Simulation summary

Au7Ag3 [C2/m] was studied in r2SCAN+SOC, where its near-Fermi-level density of states (DOS, window half-width ≈ 0.4 eV) equals 0.266 states/eV per atom.
Within HSE, the point defect Vac(As)^{×} (site 1 of 2) in B3N2As [P3m1] (simulation box of 48 atoms) is found to have a near-Fermi-level density of states (DOS, window half-width ≈ 0.4 eV) of 0.047 states/eV per atom.
Within r²SCAN, the point defect Ir(Ru) in modified-fluorite RuO2 (1 in every 8 substituted) is found to have a near-Fermi-level density of states (DOS, window half-width ≈ 0.4 eV) of 0.458 states/eV per atom.
Within HSE12s+SOC, Al6N4PSb [Cm] is found to have a near-Fermi-level density of states (DOS, window half-width ≈ 0.4 eV) of 0.081 states/eV per atom.
Within GGA-PBEsol, Co5Cu2 [R-3m] is found to have a near-Fermi-level density of states (DOS, window half-width ≈ 0.4 eV) of 0.930 states/eV per atom, a spin polarization near the Fermi level of -59.02 % and a largest local magnetic moment (spin contribution) of 1.642 μB.
Within v2-sregTM, VRu3Si2 [P4/mmm] is found to have a near-Fermi-level density of states (DOS, window half-width ≈ 0.4 eV) of 0.479 states/eV per atom, a spin polarization near the Fermi level of 15.52 % and a largest local magnetic moment (spin contribution) of 0.737 μB.
The point defect Ru(i)^{×} in LaRuIn5 [P4/mmm] (simulation box of 28 atoms) was studied in HSE, where its near-Fermi-level density of states (DOS, window half-width ≈ 0.4 eV) equals 0.351 states/eV per atom.
Within HSE, Fe3Ge [Pm-3m] is found to have a near-Fermi-level density of states (DOS, window half-width ≈ 0.4 eV) of 0.366 states/eV per atom, a spin polarization near the Fermi level of -28.32 % and a largest local magnetic moment (spin contribution) of 3.004 μB. In experiments on Fe3Ge (Pm-3m), the ordered moment is 2.2 μB (for Fe, magnetization and Mossbauer spectroscopy).
Within vdW-DF-cx, BaW3Se3 [P63/m] (remark: doubtful) is found to have a near-Fermi-level density of states (DOS, window half-width ≈ 0.4 eV) of 0.362 states/eV per atom.
The point defect In(Ge) (site 2 of 3) in La2Pd3ZnGe4 [C222] (1 in every 12 substituted) was studied in r2SCAN+SOC, where its near-Fermi-level density of states (DOS, window half-width ≈ 0.4 eV) equals 0.395 states/eV per atom.
UBC [Cmcm] was studied in HSE, where its near-Fermi-level density of states (DOS, window half-width ≈ 0.4 eV) equals 0.656 states/eV per atom.
A neutral Ca interstitial in Ca6Ag16N [Im-3m] (46-atom cell) was studied in DFT-LDA, where its near-Fermi-level density of states (DOS, window half-width ≈ 0.4 eV) equals 0.379 states/eV per atom.
Within r²SCAN, Sc7WSi16 [Cc] (far pair) is found to have a near-Fermi-level density of states (DOS, window half-width ≈ 0.4 eV) of 0.298 states/eV per atom and an energy of the pair relative to the two isolated defects of 0.038 eV.
The point defect N(O) (next to 2 V and 1 W) in WVO4 [I41md] (with 12.5% nitrogen) was studied in r2SCAN-L, where its near-Fermi-level density of states (DOS, window half-width ≈ 0.4 eV) equals 0.360 states/eV per atom.
Within TM, a neutral C vacancy (site 5 of 5) in TaNbC2 [P-1] (32-atom cell) is found to have a near-Fermi-level density of states (DOS, window half-width ≈ 0.4 eV) of 0.353 states/eV per atom.
Within TM, Sr2CuO3 [Immm] is found to have a near-Fermi-level density of states (DOS, window half-width ≈ 0.4 eV) of 0.139 states/eV per atom.
A neutral Au-on-Zn antisite in Y4Au3Zn [P4/mmm] (32-atom cell) was studied in BEEF-vdW, where its near-Fermi-level density of states (DOS, window half-width ≈ 0.4 eV) equals 0.782 states/eV per atom.
A neutral Rb-on-K antisite in elpasolite Rb2KNiF6 (40-atom supercell) was studied in r²SCAN, where its near-Fermi-level density of states (DOS, window half-width ≈ 0.4 eV) equals 0.162 states/eV per atom, its spin polarization near the Fermi level equals 99.63 %, its net μ_spin per cell equals 4 μB and its largest local magnetic moment (spin contribution) equals 0.981 μB.
Within r²SCAN, Y4SiGeTe2 [P2/m] is found to have a near-Fermi-level density of states (DOS, window half-width ≈ 0.4 eV) of 0.158 states/eV per atom.
Within r²SCAN, the point defect Vac(Ga)^{×} (next to 1 Ga, 1 Ir and 7 Sc) in Sc3IrGa3 [C2/m] (simulation box of 42 atoms) is found to have a near-Fermi-level density of states (DOS, window half-width ≈ 0.4 eV) of 0.630 states/eV per atom.
Within r2SCAN+D3(BJ)+SOC, the point defect Ru(Ge)^{×} in YRu2GeC [Cmcm] (simulation box of 30 atoms) is found to have a near-Fermi-level density of states (DOS, window half-width ≈ 0.4 eV) of 0.474 states/eV per atom.
Ti substituting for V (site 1 of 3) in V3RuRh4 [Amm2] (1 in 12) was studied in r2SCAN+rVV10 (remark: doubtful: the cells may be in different spin or electronic states, so their differences needn't come from the stated change), where its near-Fermi-level density of states (DOS, window half-width ≈ 0.4 eV) equals 0.817 states/eV per atom and its net μ_spin per cell equals 8.884 μB.
Within GGA-PBEsol, the point defect Li(Cu) in Cu3AsS4 [P-43m] (1 in every 12 substituted) is found to have a near-Fermi-level density of states (DOS, window half-width ≈ 0.4 eV) of 0.369 states/eV per atom.
CaTi2InGa3 [Fmm2] was studied in GGA-PBEsol, where its near-Fermi-level density of states (DOS, window half-width ≈ 0.4 eV) equals 0.762 states/eV per atom, its isotropic shear modulus μ (Hill approximation) equals 49.72 GPa, its Hill Young's modulus E_H equals 125.0 GPa, its max. Γ phonon freq. (computed cell) equals 263.2 cm-1, its mixing enthalpy with respect to I4/mmm CaTi2Ga4 and I4/mmm CaTi2In4 equals 20.04 meV/atom and its VRH Poisson's ratio equals 0.257.